According to DFT (r2SCAN), Na3LiPu3S8 in R-3m has a V/N of 23.7 Å^3/atom.
At the DFT (r2SCAN) level, ScAgGa2 in Pnma shows a V/N of 17.5 Å^3/atom.
According to r2SCAN+U, Ca3GdTi4O12 in Pm has a V/N of 11.3 Å^3/atom.
According to r2SCAN+U, Ni2(SO4)3 in R-3 has a V/N of 12.3 Å^3/atom.
According to r2SCAN+U, Sr10CuRu4O20 in I4/m has a V/N of 13.7 Å^3/atom.
According to DFT (r2SCAN), Sc2InSe in R-3m has a V/N of 22.4 Å^3/atom.
At the DFT (r2SCAN) level, Cs3SrZn2F9 in P-3m1 shows a V/N of 16.8 Å^3/atom.
According to DFT (r2SCAN), Y2MgAl2 in Cmmm has a V/N of 24.0 Å^3/atom.
According to r2SCAN+U, SrLa2Mn2O7 in I4mm has a V/N of 12.9 Å^3/atom.
At the r2SCAN+rVV10 level, Na2AgPaTe4 in P2/m shows a V/N of 30.0 Å^3/atom.
According to DFT (r2SCAN), Ba8PdPtAg2 in P2/m has a V/N of 48.0 Å^3/atom.
At the DFT (r2SCAN) level, Cu6AgGa in P-6m2 shows a V/N of 12.6 Å^3/atom.
At the DFT (r2SCAN) level, Ti2Ru3Ga in P4/mmm shows a V/N of 14.1 Å^3/atom.
According to DFT (r2SCAN), BaSr2Si3O9 in P-1 has a V/N of 14.5 Å^3/atom.
At the r2SCAN+rVV10 level, Hg3In2S6 in R3 shows a V/N of 25.7 Å^3/atom.
At the DFT (r2SCAN) level, Zr3AuIn2 in P4/mmm shows a V/N of 21.1 Å^3/atom.
At the r2SCAN+rVV10 level, C2H4AgN3S2 in P21/c shows a V/N of 12.5 Å^3/atom. Measurements on it find a volume of 12.92 Å³/atom (100 K, diffraction).
According to DFT (r2SCAN), ScCuAuAl in F-43m has a V/N of 16.1 Å^3/atom.
According to DFT (r2SCAN), LaCuAl4 in Cmcm has a V/N of 18.7 Å^3/atom.
At the DFT (r2SCAN) level, Nb2WB2 in P4/mbm shows a V/N of 12.3 Å^3/atom.
According to r2SCAN+rVV10, CsCdSb in P4/nmm has a V/N of 35.8 Å^3/atom.
At the DFT (r2SCAN) level, RhPdP in Pnma shows a V/N of 13.8 Å^3/atom.
According to r2SCAN+U, Ag5Fe2F12 in C2/m has a V/N of 14.5 Å^3/atom.
At the r2SCAN+U+rVV10 level, Cs2WI2Cl4 in I4/mmm shows a V/N of 34.3 Å^3/atom.
According to DFT (r2SCAN), Na3AgPu2S6 in C2/m has a V/N of 22.5 Å^3/atom.
At the DFT (r2SCAN) level, Zr6Ni16Ga7 in Fm-3m shows a V/N of 13.5 Å^3/atom.
At the DFT (r2SCAN) level, Ca2Pd6BiSb in C2/m shows a V/N of 20.1 Å^3/atom.
According to DFT (r2SCAN), Mg4Pt3Au in P4/mmm has a V/N of 15.9 Å^3/atom.
At the DFT (r2SCAN) level, Mg2Fe3Sn in R-3m shows a V/N of 16.5 Å^3/atom.
At the DFT (r2SCAN) level, Y3Ag2In3 in P-62m shows a V/N of 24.6 Å^3/atom.
At the r2SCAN+rVV10 level, KHgRhCl6 in P-31c shows a V/N of 27.1 Å^3/atom.
At the r2SCAN+U+rVV10 level, NiSiF6·6H2O in R-3 shows a V/N of 8.5 Å^3/atom.